DFT results

Q: What does r2SCAN+rVV10 give for LiGa(CO3)2 (space group R-3)?
A: The mean atomic volume is 8.8 Å³ per atom.

Task: estimate the r²SCAN result for MgZn₂Te₃ (space group No. 44).
Answer: mean atomic volume 30.3 Å³ per atom

Q: What does r2SCAN+rVV10 give for K2(SeH)Br (space group P21/m)?
A: The mean atomic volume is 29.0 Å³ per atom.

Q: What does HSEsol give for La₁₆Mo₇TeO₄₈ (space group No. 8)?
A: The mean atomic volume is 15.7 Å³ per atom.

Q: What does r²SCAN give for HgGa₄P₄Se (space group No. 160)?
A: The mean atomic volume is 21.7 Å³ per atom.

Task: estimate the r²SCAN result for Hf₃₅Ag (space group No. 187) (no spin).
Answer: mean atomic volume 22.2 Å³ per atom

Q: What does r²SCAN give for TmAgW₂O₈ (space group No. 13)?
A: The mean atomic volume is 12.5 Å³ per atom.

Task: estimate the r²SCAN result for Sr₂Pd₄Zn₅ (space group No. 69).
Answer: mean atomic volume 19.5 Å³ per atom

Task: estimate the r²SCAN result for CaZnAl3 (space group I4mm).
Answer: mean atomic volume 19.7 Å³ per atom

Q: What does r2SCAN+rVV10 give for CsCeCdTe₃ (space group No. 63)?
A: The mean atomic volume is 38.8 Å³ per atom.

Task: estimate the r²SCAN result for BaCaGaF₇ (space group No. 14).
Answer: mean atomic volume 13.9 Å³ per atom

Q: What does r²SCAN give for Ti3PbB (space group Pm-3m)?
A: The mean atomic volume is 16.3 Å³ per atom.

Q: What does r²SCAN give for Sr₃Cu₈Sn₄ (space group No. 186)?
A: The mean atomic volume is 19.6 Å³ per atom.

Q: What does HSE06 give for Cu₂Al₂Te₃S (space group No. 5)?
A: The mean atomic volume is 25.1 Å³ per atom.

Q: What does r²SCAN give for Ba₂Ga₃Ge (space group No. 69)?
A: The mean atomic volume is 28.3 Å³ per atom.

Q: What does r²SCAN give for BiSc₂₃Al₄₀O₉₆ (space group No. 21)?
A: The mean atomic volume is 10.0 Å³ per atom.

Task: estimate the r²SCAN result for ErPt2Si2 (space group I4/mmm).
Answer: mean atomic volume 16.9 Å³ per atom

Q: What does HSE06 give for NaLaTiO₄ (space group No. 36)?
A: The mean atomic volume is 13.0 Å³ per atom.

Q: What does r²SCAN give for La₃ScO₆ (space group No. 206)?
A: The mean atomic volume is 16.6 Å³ per atom.

Q: What does r2SCAN+rVV10 give for VSe₂Br₂ (space group No. 2)?
A: The mean atomic volume is 25.1 Å³ per atom.

Task: estimate the r2SCAN+rVV10 result for InZr2S4 (space group Cm).
Answer: mean atomic volume 24.7 Å³ per atom

Task: estimate the HSE06 result for baddeleyite-type hafnium oxide.
Answer: mean atomic volume 11.6 Å³ per atom
As measured, HfO2 (P21/c) has a volume of 11.53 Å³/atom (diffraction).

Q: What does r²SCAN give for Zr₃Tc₂Al (space group No. 164)?
A: The mean atomic volume is 18.2 Å³ per atom.

Q: What does r2SCAN+rVV10 give for Ba5Nb4O15 (space group P-3m1)?
A: The mean atomic volume is 14.2 Å³ per atom.
Experiment gives it a volume of 14.28 Å³/atom (298 K, diffraction).